Computed values

formula & space group & case & theory & remark & result & experiment \\
\hline
Hf2AsP & No. 194 & (11-20) facet, 9.2 Å film & DFT (LDA) & doubtful: it includes the strain energy of another functional's geometry & surface energy 2.1 J/m² & - \\
Ti3MoNi2 & No. 123 & (1 1 0) facet, 6.6 Å film & r2SCAN+rVV10 & - & work function 4.5 eV & - \\
Cr3Mn4 & No. 139 & - & SevenNet-l3i5 (machine-learned potential) & - & lowest optical phonon at the zone centre (negative if imaginary) 121.8 cm⁻¹ & - \\
BeZn2Te2Se & No. 8 & - & PET-OMAD-S+D3(BJ) (machine-learned potential) & - & transverse speed of sound in a polycrystal 2.242 km/s; elastic Debye temperature 261.0 K & - \\
rutile-type SiO2 & - & (1 0 0) facet, 4.2 Å film & DFT-PBEsol & - & theoretical smallest direct gap 4.751 eV & bulk SiO2 (P42/mnm): optical gap 8.75 eV (single crystal, 290 K, optical absorption threshold) \\
Fe2CoB2 & No. 127 & (1 0 1) facet, 7.6 Å film & DFT-PBEsol & - & surface energy 3.3 J/m² & - \\
CsAuSe2S & No. 15 & (0 0 1) facet, 7.0 Å film & DFT-r2SCAN & - & electron affinity 3.1 eV & - \\
RhSi2 & No. 64 & neutral Si self-interstitial (Si_i), 48-atom cell, Si-rich & DFT-PBEsol & doubtful & formation energy 1.7 eV & - \\
CrPd14Ga & P4/mmm & neutral Pd vacancy (site 1 of 5), 32-atom cell & DFT-r2SCAN & doubtful & net spin moment of the cell 3.409 μB & - \\
YbOBr & No. 129 & - & vdW-DF2 & - & volume 21 Å³ per atom & volume 19.84 Å³/atom (diffraction) \\
Hf2CoNi3Si4 & No. 115 & - & DFT-r2SCAN & - & formation energy -0.8 eV per atom & - \\
CdSnAs2 & No. 115 & Si substitutional on As (Si_As), 1 in 16 & DFT-PBEsol & - & theoretical gap between filled and empty levels 0.000 eV & - \\
LaPtI & - & 2D form & MGGAC & - & ionization energy 5.4 eV & - \\
Nb2Se & P4/nmm & sheet, 3 layers & r2SCAN+D3(BJ) & - & mean distance to the nearest neighbour 2.713 Å; height between the outermost atoms 26.93 Å; mean spacing of the layers 9.873 Å & - \\
Cs2CdSbH & No. 11 & - & DFT-r2SCAN & - & formation energy -0.4 eV per atom & - \\
La2InGa & No. 225 & (1 1 0) facet, 8.1 Å film & r2SCAN+D3(BJ)-ATM & - & surface energy 1.0 J/m² & - \\